Calculations on α-BIBO [C2, No. 5] with r2SCANh yield an isotropic shear modulus of 32.5 GPa, an isotropic Young's modulus of 81.2 GPa, an isotropic Poisson's ratio of 0.247, an elastic constant C11 of 217 GPa, an elastic constant C12 of 68.8 GPa and an elastic constant C13 of 66.4 GPa. When BaB6 (Pm-3m) is measured, the Young's modulus is 385 GPa (CaB6 type). With LAK, we obtain for BaB6 [Pm-3m] an isotropic shear modulus of 138 GPa, an isotropic Young's modulus of 316 GPa, an isotropic Poisson's ratio of 0.145, an elastic constant C11 of 392 GPa, an elastic constant C12 of 26.2 GPa and an elastic constant C13 of 26.2 GPa. As measured, CuCrO2 (R-3m) has a C11 of 242 GPa (experimental value quoted from Aktas et al.). Calculations on copper(I) chromite [R-3m, No. 166] with revPBE yield an isotropic shear modulus of 51.9 GPa, an isotropic Young's modulus of 139 GPa, an isotropic Poisson's ratio of 0.337, an elastic constant C11 of 190 GPa, an elastic constant C12 of 65.5 GPa and an elastic constant C13 of 121 GPa. Calculations on 2H-stannic sulfide [P-3m1, No. 164] with HSEsol yield an isotropic shear modulus of 17.1 GPa, an isotropic Young's modulus of 41.6 GPa, an isotropic Poisson's ratio of 0.214, an elastic constant C11 of 131 GPa, an elastic constant C12 of 33.0 GPa and an elastic constant C13 of 3.9 GPa. With revTPSS, we obtain for L12 Rh3Zr an isotropic shear modulus of 130 GPa, an isotropic Young's modulus of 330 GPa, an isotropic Poisson's ratio of 0.270, an elastic constant C11 of 360 GPa, an elastic constant C12 of 179 GPa and an elastic constant C13 of 179 GPa. Experimentally, NiF2 (P42/mnm) has a shear modulus of 45.9 GPa (rutile, 300 K, Hill average from single-crystal elastic constants, ultrasonic pulse), a Poisson's ratio of 0.331 (rutile, 300 K, Hill average from single-crystal elastic constants, ultrasonic pulse), a C11 of 145 GPa (300 K, ultrasonic pulse superposition), a C12 of 110.4 GPa (300 K, ultrasonic pulse superposition) and a C13 of 90.9 GPa (300 K, ultrasonic pulse superposition). Calculations on rutile nickelous fluoride with AM05 yield an isotropic shear modulus of 42.5 GPa, an isotropic Young's modulus of 114 GPa, an isotropic Poisson's ratio of 0.339, an elastic constant C11 of 142 GPa, an elastic constant C12 of 106 GPa and an elastic constant C13 of 92.5 GPa. Experiment gives LaAg (Pm-3m) a C11 of 60.3 GPa (270 K, elastic constant measurement) and a C12 of 43.2 GPa (270 K, elastic constant measurement). Calculations on CsCl-type LaAg [Pm-3m] with revPBE+D3 yield an isotropic shear modulus of 14.7 GPa, an isotropic Young's modulus of 40.6 GPa, an isotropic Poisson's ratio of 0.380, an elastic constant C11 of 63.7 GPa, an elastic constant C12 of 52.4 GPa and an elastic constant C13 of 52.4 GPa. Measurements on CaSnO3 (Pnma) find a shear modulus of 88 GPa (powder, ultrasonic interferometry). With r2SCANh, we obtain for CaSnO3 [Pnma] an isotropic shear modulus of 92.5 GPa, an isotropic Young's modulus of 236 GPa, an isotropic Poisson's ratio of 0.273, an elastic constant C11 of 314 GPa, an elastic constant C12 of 106 GPa and an elastic constant C13 of 126 GPa. Measurements on CuInSe2 (I-42d) find a shear modulus of 21.81 GPa (polycrystal, 295 K, from pulse-echo speeds of sound), a Young's modulus of 68.8 GPa (chalcopyrite, ultrasound) and a Poisson's ratio of 0.35 (polycrystal, 295 K, from pulse-echo speeds of sound). Calculations on chalcopyrite copper indium selenide with vdW-DF-cx yield an isotropic shear modulus of 20.5 GPa, an isotropic Young's modulus of 55.3 GPa, an isotropic Poisson's ratio of 0.348, an elastic constant C11 of 76.0 GPa, an elastic constant C12 of 52.4 GPa and an elastic constant C13 of 52.5 GPa. Calculations on chromium gallium carbide [P63/mmc, No. 194] with r2SCAN+rVV10 yield an isotropic shear modulus of 96.7 GPa, an isotropic Young's modulus of 238 GPa, an isotropic Poisson's ratio of 0.231, an elastic constant C11 of 267 GPa, an elastic constant C12 of 95.9 GPa and an elastic constant C13 of 77.4 GPa. With r2SCANh, we obtain for brownmillerite Co2Sr2O5 [Ima2, No. 46] an isotropic shear modulus of 52.6 GPa, an isotropic Young's modulus of 137 GPa, an isotropic Poisson's ratio of 0.299, an elastic constant C11 of 167 GPa, an elastic constant C12 of 91.6 GPa and an elastic constant C13 of 75.6 GPa. Experiment gives CaB6 (Pm-3m) a Young's modulus of 452 GPa (CaB6 type). Calculations on CaB6 [Pm-3m] with RPBE yield an isotropic shear modulus of 82.8 GPa, an isotropic Young's modulus of 208 GPa, an isotropic Poisson's ratio of 0.257, an elastic constant C11 of 416 GPa, an elastic constant C12 of 6.4 GPa and an elastic constant C13 of 6.4 GPa. Experiment gives Be4B (P4/nmm) a shear modulus of 135 GPa (ceramic, contains BeO and BeB2 impurities, some porosity) and a Poisson's ratio of 0.094 (ceramic, 1.5% voids). With SCAN, we obtain for tetraberyllium boride [P4/nmm, No. 129] an isotropic shear modulus of 156 GPa, an isotropic Young's modulus of 341 GPa, an isotropic Poisson's ratio of 0.0947, an elastic constant C11 of 382 GPa, an elastic constant C12 of -12.9 GPa and an elastic constant C13 of 52.3 GPa. In experiments on Y3Al5O12 (Ia-3d), the shear modulus is 115.7 GPa (ceramic), the Young's modulus is 282 GPa, the Poisson's ratio is 0.25 (single crystal, 295 K, from measured single-crystal elastic constants), the C11 is 333 GPa (cubic) and the C12 is 110.7 GPa (garnet, single crystal, 298 K). With optB86b-vdW, we obtain for YAG (yttrium aluminium garnet) [Ia-3d, No. 230] an isotropic shear modulus of 106 GPa, an isotropic Young's modulus of 265 GPa, an isotropic Poisson's ratio of 0.251, an elastic constant C11 of 316 GPa, an elastic constant C12 of 108 GPa and an elastic constant C13 of 108 GPa. Experimentally, Cr2Ca3Si3O12 (Ia-3d) has a shear modulus of 92 GPa (uvarovite garnet), a C11 of 304 GPa (uvarovite, garnet, single crystal, 298 K) and a C12 of 91 GPa (uvarovite, garnet, single crystal, 298 K). Calculations on Cr2Ca3Si3O12 garnet with HSE06 yield an isotropic shear modulus of 96.1 GPa, an isotropic Young's modulus of 240 GPa, an isotropic Poisson's ratio of 0.249, an elastic constant C11 of 309 GPa, an elastic constant C12 of 85.0 GPa and an elastic constant C13 of 85.0 GPa. In the lab, Sb2Te3 (R-3m) shows a shear modulus of 18 GPa (polycrystal, 300 K, resonant ultrasound) and a Young's modulus of 45 GPa (polycrystal, 300 K, resonant ultrasound). Calculations on α-diantimony tritelluride with HSEsol yield an isotropic shear modulus of 20.2 GPa, an isotropic Young's modulus of 49.8 GPa, an isotropic Poisson's ratio of 0.236, an elastic constant C11 of 81.2 GPa, an elastic constant C12 of 20.9 GPa and an elastic constant C13 of 18.8 GPa. Measurements on AgCl (Fm-3m) find a shear modulus of 7.1 GPa, a Young's modulus of 19.99 GPa (single crystal), a Poisson's ratio of 0.415 (rock salt, 293 K, Hill average of single-crystal constants, ultrasonic pulse), a C11 of 60.1 GPa (single crystal, 293 K, ultrasonic) and a C12 of 36.4 GPa (rock-salt, single crystal, 300 K). Calculations on rock-salt silver monochloride [Fm-3m, No. 225] with r2SCAN+D3 yield an isotropic shear modulus of 8.60 GPa, an isotropic Young's modulus of 24.5 GPa, an isotropic Poisson's ratio of 0.425, an elastic constant C11 of 78.6 GPa, an elastic constant C12 of 41.9 GPa and an elastic constant C13 of 41.9 GPa. In the lab, GdPdBi (F-43m) shows a Young's modulus of 102 GPa (half-Heusler, polycrystal, spark plasma sintered, PEM). Calculations on GdPdBi [F-43m] with HSEsol yield an isotropic shear modulus of 45.9 GPa, an isotropic Young's modulus of 118 GPa, an isotropic Poisson's ratio of 0.286, an elastic constant C11 of 151 GPa, an elastic constant C12 of 62.0 GPa and an elastic constant C13 of 62.0 GPa. Measurements on AlNb4C3 (P63/mmc) find a shear modulus of 127 GPa, a Young's modulus of 306 GPa and a Poisson's ratio of 0.2 (413 MAX phase). With RPBE, we obtain for AlNb4C3 MAX phase an isotropic shear modulus of 144 GPa, an isotropic Young's modulus of 350 GPa, an isotropic Poisson's ratio of 0.220, an elastic constant C11 of 412 GPa, an elastic constant C12 of 117 GPa and an elastic constant C13 of 122 GPa. Calculations on strontium indium arsenide (SrIn2As2) [P63/mmc, No. 194] with MS2 yield an isotropic shear modulus of 31.2 GPa, an isotropic Young's modulus of 77.3 GPa, an isotropic Poisson's ratio of 0.240, an elastic constant C11 of 93.1 GPa, an elastic constant C12 of 26.4 GPa and an elastic constant C13 of 28.7 GPa. As measured, WB (β, orthorhombic Bf CrB-type, Cmcm) has a Young's modulus of 608 GPa. Calculations on alpha-WB [I41/amd] with AM05 yield an isotropic shear modulus of 223 GPa, an isotropic Young's modulus of 557 GPa, an isotropic Poisson's ratio of 0.247, an elastic constant C11 of 600 GPa, an elastic constant C12 of 253 GPa and an elastic constant C13 of 244 GPa. Calculations on ulexite (NaCaB5O6(OH)6·5H2O) with PBE0 yield an isotropic shear modulus of 17.6 GPa, an isotropic Young's modulus of 44.7 GPa, an isotropic Poisson's ratio of 0.272, an elastic constant C11 of 72.9 GPa, an elastic constant C12 of 14.4 GPa and an elastic constant C13 of 14.8 GPa. Calculations on B1 lanthanum monosulphide with rev-vdW-DF2 yield an isotropic shear modulus of 41.3 GPa, an isotropic Young's modulus of 107 GPa, an isotropic Poisson's ratio of 0.292, an elastic constant C11 of 211 GPa, an elastic constant C12 of 23.0 GPa and an elastic constant C13 of 23.0 GPa. In experiments on MnAl2O4 (Fd-3m), the shear modulus is 88.7 GPa (single crystal, Brillouin scattering), the C11 is 271.3 GPa (single crystal, Brillouin scattering) and the C12 is 164.8 GPa (single crystal, Brillouin scattering). Calculations on MnAl2O4 spinel [Fd-3m] with vdW-DF-cx yield an isotropic shear modulus of 74.8 GPa, an isotropic Young's modulus of 198 GPa, an isotropic Poisson's ratio of 0.325, an elastic constant C11 of 263 GPa, an elastic constant C12 of 152 GPa and an elastic constant C13 of 152 GPa. As measured, CdGeAs2 (I-42d) has a shear modulus of 28 GPa, a Young's modulus of 76.2 GPa, a Poisson's ratio of 0.32, a C11 of 98 GPa (single crystal), a C12 of 59.6 GPa (chalcopyrite, single crystal, 290 K, ultrasonic wave velocity) and a C13 of 59.6 GPa (single crystal). With vdW-DF3-opt2, we obtain for chalcopyrite cadmium germanium diarsenide an isotropic shear modulus of 27.2 GPa, an isotropic Young's modulus of 70.2 GPa, an isotropic Poisson's ratio of 0.291, an elastic constant C11 of 82.6 GPa, an elastic constant C12 of 43.1 GPa and an elastic constant C13 of 44.7 GPa. Calculations on skutterudite rhodium triarsenide with LAK yield an isotropic shear modulus of 75.5 GPa, an isotropic Young's modulus of 183 GPa, an isotropic Poisson's ratio of 0.214, an elastic constant C11 of 210 GPa, an elastic constant C12 of 54.8 GPa and an elastic constant C13 of 54.8 GPa. Calculations on cyanospinel potassium mercuricyanide with vdW-DF-cx yield an isotropic shear modulus of 2.66 GPa, an isotropic Young's modulus of 7.56 GPa, an isotropic Poisson's ratio of 0.420, an elastic constant C11 of 20.3 GPa, an elastic constant C12 of 13.5 GPa and an elastic constant C13 of 13.5 GPa. Experimentally, Co3O4 (Fd-3m) has a shear modulus of 83.7 GPa (polycrystal, 295 K, resonant ultrasound spectroscopy), a Young's modulus of 219 GPa (polycrystal, 295 K, resonant ultrasound spectroscopy) and a Poisson's ratio of 0.308 (polycrystal, 295 K, resonant ultrasound spectroscopy). With LAK, we obtain for cubic cobaltosic oxide an isotropic shear modulus of 91.2 GPa, an isotropic Young's modulus of 241 GPa, an isotropic Poisson's ratio of 0.319, an elastic constant C11 of 302 GPa, an elastic constant C12 of 180 GPa and an elastic constant C13 of 180 GPa. With B3LYP, we obtain for tungsten boride (W5B21) [P63/m, No. 176] (remark: perhaps far from converged in the k-mesh) an isotropic shear modulus of 248 GPa, an isotropic Young's modulus of 575 GPa and an isotropic Poisson's ratio of 0.162. As measured, AgBr (Fm-3m) has a shear modulus of 8.8 GPa, a Young's modulus of 24.7 GPa, a Poisson's ratio of 0.397 (NaCl type, polycrystal, Voigt average from single-crystal elastic constants), a C11 of 56 GPa (single crystal, 298 K) and a C12 of 33 GPa (single crystal, 293 K, ultrasonic). With optB86b-vdW, we obtain for rock-salt silver monobromide an isotropic shear modulus of 10.0 GPa, an isotropic Young's modulus of 28.1 GPa, an isotropic Poisson's ratio of 0.401, an elastic constant C11 of 72.6 GPa, an elastic constant C12 of 34.5 GPa and an elastic constant C13 of 34.5 GPa. When SnSe (Pnma) is measured, the shear modulus is 16 GPa (α), the Young's modulus is 39 GPa (α) and the Poisson's ratio is 0.37 (ultrasonic pulse echo). With r2SCAN+rVV10, we obtain for orthorhombic stannous selenide [Pnma, No. 62] an isotropic shear modulus of 19.5 GPa, an isotropic Young's modulus of 48.4 GPa, an isotropic Poisson's ratio of 0.237, an elastic constant C11 of 56.3 GPa, an elastic constant C12 of 12.1 GPa and an elastic constant C13 of 17.5 GPa. Calculations on ZnCr2O4 [Fd-3m] with B3LYP yield an isotropic shear modulus of 85.5 GPa, an isotropic Young's modulus of 223 GPa, an isotropic Poisson's ratio of 0.303, an elastic constant C11 of 279 GPa, an elastic constant C12 of 143 GPa and an elastic constant C13 of 143 GPa.